Simulation summary

- BaSrPbF6 (space group Imm2), +1% uniaxial strain along [100]: GLLB-SC computed bandgap 8.33 eV
- MnNi₃Cu₃ intermetallic (space group I4mm): r²SCAN density of electronic states g(E) within roughly 0.2 eV on either side of the Fermi level 0.671 states/eV per atom, spin polarization near EF -56.78 %, highest spin moment of any atom 3.692 μ_B
- LaZnGe (space group P63/mmc): PBEsol ΔEf -0.71 eV per atom
- zirconium tantalum tin telluride (ZrTaSnTe₆) (space group Cm): rVV10 compression modulus 29 GPa
- rhodium nitride (RhN₂) (space group Pnnm), +1.6% [010] uniaxial strain, lateral dimensions fixed: BLYP density of electronic states g(E) within roughly 0.2 eV on either side of the Fermi level 0.539 states/eV per atom
- tin platinum selenide (Sn₂PtSe₆) (space group C2/m): HSEsol computed bandgap 0.97 eV
- lithium aluminum selenide (LiAlSe₂) (space group I-42d): HSE06 computed minimum vertical band gap 3.948 eV [lab value: LiAlSe2 (Pna21): band gap = 3.6 eV (powder, optical band gap)]
- RbBrCl₂ (space group R-3m), under biaxial strain of +1% in the (0001) plane: r²SCAN volume per atom 31.1 Å³/atom
- Cr3NbZr2N6 (space group P3m1): PBEsol volume per atom 9.9 Å³/atom
- neptunium ruthenium germanide (NpRu₂Ge₂) (space group I4/mmm): PBEsol magnetization M 0.72 μB per atom
- BaLuCuS₂Se (space group Cmcm): PBEsol ΔEf -1.67 eV per atom
- GeO₂ (space group Pa-3): LDA modulus of rigidity (Hill average) 157.7 GPa, Young's modulus E in the Hill approximation 392.4 GPa, C11 455.1 GPa, C12 155.7 GPa, C44 163.2 GPa [lab value: GeO2 (amorphous, glass): Young's modulus = 43.3 GPa; GeO2 (amorphous, vitreous): shear modulus = 18.1 GPa (298 K)]
- MgPb2ZnTe4 (space group P3m1): PET-OMAD-S (machine-learned potential) ΔEf -0.33 eV per atom
- SiO2 (space group I4/m), on the lattice of GeO2: HSE06 computed minimum vertical band gap 5.946 eV [lab value: unstrained SiO2 (P42/mnm): optical gap = 8.75 eV (single crystal, 290 K, optical absorption threshold)]
- TiGeO₄ (space group Cmmm): PBEsol volume per atom 9.9 Å³/atom
- Sr3Bi2S6 (space group R-3m): HSE06+D3 volume per atom 26.8 Å³/atom
- calcium silver sulfide (CaAg₂S₂) (space group P-3m1): evGW@r2SCAN photon energy at which the absorption coefficient reaches 10 μm⁻¹ 3.610 eV, power reflection coefficient at 589 nm 20.62 %, real refractive index (589 nm) 2.663, optical extinction coefficient at a wavelength of 589 nm 0.019, real refractive index (193 nm) 2.626, optical extinction coefficient at a wavelength of 193 nm 1.520
- C₅H₁₀N₁₀O₂ (space group P-1), at a pressure of 1 GPa: LDA computed bandgap 3.15 eV
- Cr₃In intermetallic (space group Pm-3n): SevenNet-0 (machine-learned potential) (remark: doubtful: the cell is unstable against strain in DFT) compression modulus 183 GPa
- Co₅Ni₇ intermetallic (space group Cmmm): PBEsol+DMFT max. long-lived d moment (PM state) 1.195 μ_B, maximum instantaneous local moment of a d shell 1.725 μ_B, quasiparticle mass enhancement 2.538
- SO₂ (space group Aea2), at a pressure of 2 GPa: evGW0@r2SCAN computed bandgap 6.44 eV
- CrRh5 (space group Cmmm): PBEsol density of electronic states g(E) within roughly 0.2 eV on either side of the Fermi level 0.971 states/eV per atom, spin polarization near EF 22.35 %, highest spin moment of any atom 1.277 μ_B
- C₁₀H₈Cl₂F₂N₂Pt (space group P-1): r2SCAN+D3(BJ) (remark: without LO-TO splitting) highest Γ-point phonon frequency 3235 1/cm
- Ta3O8 (space group Pmma), +0.75% uniaxial strain along [010]: r²SCAN unit-cell edge length a 16.84 Å, unit-cell parameter b 3.913 Å, lattice constant c 9.026 Å, volumetric mass density 7.494 g/cm^3, mean nearest-neighbour distance 1.953 Å, minimum first-shell distance around O 1.894 Å [lab value: Ta3O8 (Pmma): a = 16.702, b = 3.84, c = 8.929 Å (diffraction, on the paper's own axes)]
- iron iridium palladium silicide (Fe₄IrPdSi₂) (space group P-4m2): LDA (remark: doubtful: it relaxed to a cell whose proportions differ from the given one's by over 8%) density of electronic states g(E) within roughly 0.2 eV on either side of the Fermi level 0.729 states/eV per atom, spin polarization near EF -44.28 %, highest spin moment of any atom 2.563 μ_B, MAE (positive for easy axis) -0.164 meV atom⁻¹, MAE density (easy axis if positive) -2.261 MJ/m³, orbital moment m_orb of the most strongly magnetic element 0.054 μ_B
- indium gallium nitride (In₆GaN₇) (space group R3), +2.4% [1-100] uniaxial strain: r²SCAN volume per atom 15.1 Å³/atom
- vanadium titanium niobium sulfide (VTiNbS₆) (space group Cm): rev-vdW-DF2 magnetization M 0.19 μB per atom
- Al₃B₂P₅ (space group I-4m2), same cell size and shape as Al₃B₂As₅: TASK hole effective mass mh* harmonically averaged over directions 0.387 mₑ
- lead oxide (PbO) (space group P4/nmm): r2SCAN+rVV10 computed bandgap 1.97 eV [lab value: band gap = 1.96 eV (α, direct)]
- manganese iridium rhodium selenide (Mn₃IrRhSe₈) (space group Cm), at a pressure of 4 GPa: rMS-RPBEl (remark: not the ground state) magnetization M 0.75 μB per atom
- ZrNb₆Au intermetallic (space group Amm2): PET-MAD-S 1.6 (machine-learned potential) modulus of rigidity (Hill average) 39.24 GPa, Young's modulus E in the Hill approximation 107.1 GPa, polycrystalline Poisson's ratio ν (Hill average) 0.364, polycrystalline longitudinal sound velocity 4.407 km/s, transverse wave speed cT in a polycrystalline solid 2.036 km/s, θD from elastic constants 258.0 K
- CoNi intermetallic (space group Pm-3m): HSE06 (remark: doubtful: it includes the strain energy of another functional's geometry) ΔEf -0.03 eV per atom